Calculated properties

rhombohedral B6P (R-3m) by vdW-DF3-opt2 => formation energy from the elements -0.30 eV/atom; vs experimental value: formation enthalpy = -129.7 kJ/mol, or -0.19204 eV/atom (298 K, from white phosphorus; uncertainty up to 25 kcal/mol; assumed Debye temperature used, vapour equilibrium)
triclinic Hg7InS6Cl5 (P-1) by DFT-PBEsol => formation energy from the elements -0.49 eV/atom
monoclinic BiCdO2Cl (P21/m), based on the r²SCAN-rVV10 crystal structure by G0W0 from PBE => calculated minimum direct band gap 4.44 eV
rhodochrosite (MnCO3) (R-3c) by optB86b-vdW => cell volume per atom 10.2 Å³ per atom; vs experimental value: volume = 10.32 Å³/atom (diffraction)
diamond-cubic Ge by r2SCAN0 => zone-center TO phonon frequency 312 cm^-1, wavenumber of the LO mode at the zone centre 312 cm^-1; vs experimental value: zone-centre TO phonon = 301 cm⁻¹ (300 K), zone-centre LO phonon = 300 cm⁻¹ (298 K, Raman)
hexagonal YCo3B2 (P6/mmm) by r2SCAN+D3 (remark: in its own antiferromagnetic order) => magnetic moment 0.00 μ_B/atom
orthorhombic Ta3N5, based on the r2SCAN crystal structure by G0W0 and the Wannier-Mott model, for the lowest exciton, which may be dark or indirect (remark: estimated for the indirect exciton, with the direct one at 2.41 eV, and with the binding by the Wannier–Mott model) => calculated E_g,opt 2.15 eV
monoclinic Mg7Si4O14(OH)2 (C2) by RPBE => formation energy from the elements -2.41 eV/atom
fluorite ZrO2 by optB86b-vdW => calculated minimum direct band gap 3.78 eV; vs experimental value: ZrO2 (monoclinic, P21/c): smallest direct gap = 5.3 eV (electron energy loss spectroscopy)
monoclinic Ba2V4Te3O18 (C2/c) by vdW-DF-cx => formation energy from the elements -2.18 eV/atom
orthorhombic NiSO4 (Cmcm) by DFT-r2SCAN => lattice parameter a 5.162 Å, b-axis length 7.843 Å, unit-cell edge length c 6.295 Å; vs experimental value: a = 5.155, b = 7.842, c = 6.338 Å (diffraction, on the paper's own axes)
rhombohedral Cs4PbBr6 by DFT-PBEsol => formation energy from the elements -1.58 eV/atom
cubic K2S (Fm-3m) by DFT-r2SCAN => calculated VBM–CBM gap 2.74 eV
cubic Ni2TiAl (Fm-3m) by DFT-HSE06 => cell volume per atom 12.5 Å³ per atom
hexagonal PrNi5 (P6/mmm) by r2SCAN+rVV10 => cell volume per atom 13.7 Å³ per atom; vs experimental value: volume = 14.12 Å³/atom (diffraction)
antifluorite Mg2Ge (Fm-3m) by DFT-HSE06 => formation energy from the elements -0.32 eV/atom; vs experimental value: formation enthalpy = -120 kJ/mol (most negative of the published measurements)
CsGdZnTe3 (Cmcm) by rev-vdW-DF2 (remark: in its own antiferromagnetic order) => magnetic moment 0.00 μ_B/atom
red bronze KMo3O9 (C2/m) by vdW-DF2 => cell volume per atom 14.6 Å³ per atom; vs experimental value: volume = 13.59 Å³/atom (diffraction)
chalcopyrite ZnSiP2 (I-42d) by DFT-r2SCAN => B_0 94 GPa; vs experimental value: bulk modulus = 97.5 GPa (powder)
trigonal CaMg2Bi2 (P-3m1) by vdW-DF2 => cell volume per atom 32.4 Å³ per atom; vs experimental value: volume = 29.76 Å³/atom (diffraction)
ZnCo2O4 (Fd-3m) by vdW-DF3-opt2 (remark: without LO-TO splitting) => highest phonon wavenumber at q = 0 (without LO–TO splitting) 694 cm^-1; vs experimental value: ZnCo2O4 (spinel, Fd-3m): highest zone-centre phonon = 686.31 cm⁻¹ (A1g, Raman-active modes only, cation-disordered electrodeposited film)
perovskite PrScO3 by DFT-PBEsol => ion-clamped dielectric constant 5.00
VCl3 (R-3) by B3LYP => calculated VBM–CBM gap 2.91 eV; vs experimental value: VCl3 (R-3): band gap = 2.08 eV (film, 1 layer, 4.3 K, scanning tunnelling spectroscopy)
rock-salt SrTe (Fm-3m) by r2SCAN+D3 => formation energy from the elements -2.06 eV/atom